Calculated properties

r²SCAN gives La3Mg (P4/mmm) an E_form of -0.07 eV atom⁻¹.

r²SCAN predicts that Sc2WO6 (P4_2/mnm) has an E_form of -3.20 eV atom⁻¹.

r²SCAN+rVV10 predicts that Na3NdCl6 (R3) has an E_form of -2.35 eV atom⁻¹.

r²SCAN gives CaV2O6 (calcium metavanadate) (P-3) an E_form of -2.72 eV atom⁻¹. Experimentally, CaV2O6 (C2/m) has a formation enthalpy of -2329 kJ/mol (298 K, Kubaschewski's thermochemical tables).

r²SCAN gives Sr8Ni7H24 (I4/mmm) an E_form of -0.49 eV atom⁻¹.

HSE06 gives ordered Ba0.75Sr0.25O (Pm-3m) an E_form of -2.57 eV atom⁻¹.

r²SCAN predicts that Nb2Ge (P-62m) has an E_form of -0.40 eV atom⁻¹.

r²SCAN+U gives KFe(SeO3)2 (R-3) an E_form of -1.35 eV atom⁻¹.

HSE06 predicts that Li2Ra2(SO4)3 (P2_13) has an E_form of -2.10 eV atom⁻¹.

r²SCAN predicts that CoAl(BO3)2 (P21/c) has an E_form of -2.42 eV atom⁻¹.

HSE06 predicts that SiTe2O8 (C2) has an E_form of -1.35 eV atom⁻¹.

r²SCAN+rVV10 predicts that PaU3MoRe (P3m1) has an E_form of 0.02 eV atom⁻¹.

r²SCAN+rVV10 gives Ba2ZnTeO6 (R-3m) an E_form of -2.29 eV atom⁻¹.

r²SCAN gives Ge4TeO11 (P-1) an E_form of -1.54 eV atom⁻¹.

r²SCAN gives Ca2LuInTe4 (Cmmm) an E_form of -1.48 eV atom⁻¹.

r²SCAN gives Tb2Fe12As7 (P-6) an E_form of -0.31 eV atom⁻¹.